Computed values

| compound | space group | system | theory | remark | result | experiment |
|---|---|---|---|---|---|---|
| Mo1 Re1 S4 | Pm, No. 6 | nanosheet, 1L | rev-vdW-DF2 | - | vacuum work function 4.69 eV | - |
| ScAu2 | I4/mmm | - | WC | doubtful: it includes the strain energy of another functional's geometry | E_f -0.83 eV per atom | formation enthalpy = -250.2 kJ/mol, or -0.8644 eV/atom (high-temperature direct synthesis calorimetry) |
| Ba2 I2 O1 | Ibam, No. 72 | - | PBE+D3 | doubtful | hole eff. mass (directional harmonic avg.) 1.808 mₑ | - |
| S3 Sb4 Te3 | Cm, No. 8 | - | DFT-HSE06 | doubtful: the step to a band edge, which was taken from another method's bands, may not hold here | calculated band gap 0.17 eV | - |